First-principles data

A (100) slab of ordered Hf0.5Ti0.5O2 (I-4m2) (3.9 Å film) was studied in PW91, where its E_vac − E_VBM equals 7.3 eV.
A (110) slab of cubic diamond (carbon) (20.1 Å film, hydrogen-capped) was studied in revPBE+D3(BJ), where its E_vac − E_VBM equals 2.9 eV.
Measurements on the (110) surface of ZnSe (F-43m) find an ionisation energy of 6.82 eV ((110) face). A (110) slab of zinc blende ZnSe (10.1 Å film) was studied in HSE06@PBE, where its E_vac − E_VBM equals 6.4 eV.
A (001) slab of orthorhombic barium chloride (Pnma) (9.4 Å film) was studied in r2SCAN, where its E_vac − E_VBM equals 7.2 eV.